First-principles data

We ran PET-OMAD-S (machine-learned potential) on Pt2GeSi (Pmc21) (remark: without LO-TO splitting) and found that its top optical phonon is 381 cm-1.
We ran LDA on PbSi3C2Ge2 (Cmm2) and found that its density of states within about 0.2 eV of the Fermi level is 0.278 states/eV per atom.
We ran LDA on ZnGeN2 (P-6m2) and found that its energy of formation is 0.45 eV/atom.
Experiment gives GeO2 (rutile, P42/mnm) a band gap of 4.68 eV (10 K, optical absorption). We ran PBE0 on GeO2 (I4_1/amd) and found that its calculated smallest direct gap is 5.625 eV.
We ran PBEsol on a 2D form of GaInSSe and found that its calculated band gap is 1.95 eV.
When Al3In2AsSb4 (Imm2) is calculated with PBE0, the calculated smallest direct gap is 1.580 eV.
We ran rigid-ion Morse (force field) on Zr3SrBa2O9 (Pmm2) (remark: doubtful; without LO-TO splitting) and found that its top optical phonon is 880 cm-1.
When FeNaN (P6_3mc) (-0.5% biaxial strain in the (10-10) plane) is calculated with PBE, the volume is 12.8 Å³/atom.
When Ga2PSb (P-4m2) (P-4m2 order with 50% unlike pairs) is calculated with r2SCAN, the calculated band gap is 0.49 eV.
We ran optB88-vdW on Co2Hf (Fd-3m) and found that its density of states at the Fermi level is 1.397 states/eV per atom, its spin polarisation near the Fermi level is 15.79 % and its largest spin moment on one atom is 0.245 μB.
We ran optB88-vdW on In4B4As3Sb5 (Pmm2) (+1.5% uniaxial strain along [100]) and found that its density of states within about 0.4 eV of the Fermi level is 0.157 states/eV per atom.
We ran PET-OMAD-S (machine-learned potential) on MoTi4N5 (C2/m) (-1% biaxial strain in the (001) plane) and found that its energy relative to the unstrained cell is 2.752 meV/atom and its mean in-plane stress, positive in tension is -4.731 GPa.
In the lab, GaAs (F-43m) shows a volume of 22.59 Å³/atom (diffraction). When ZB GaAs is calculated with PET-OMAD-S (machine-learned potential), the volume is 22.7 Å³/atom.
We ran PET-OMat-S (machine-learned potential) on NbSiC2 (P3m1) and found that its shear modulus (Hill average) is 60.26 GPa, its Young's modulus (Hill average) is 163.2 GPa, its elastic constant C11 is 317.6 GPa, its elastic constant C12 is 100.4 GPa, its elastic constant C13 is 117.2 GPa and its elastic constant C33 is 382.8 GPa.
We ran SevenNet-0 (machine-learned potential) on Li2AuAsTe4 (P-42m) (-2.4% biaxial strain in the (110) plane, other dimensions held) and found that its energy relative to the unstrained cell is 6.082 meV/atom and its mean in-plane stress, positive in tension is -1.438 GPa.
We ran LDA on CdBaAsF (P4/nmm) (+2% uniaxial strain along [001]) and found that its hole mass (harmonic mean over directions) is 0.324 m_e.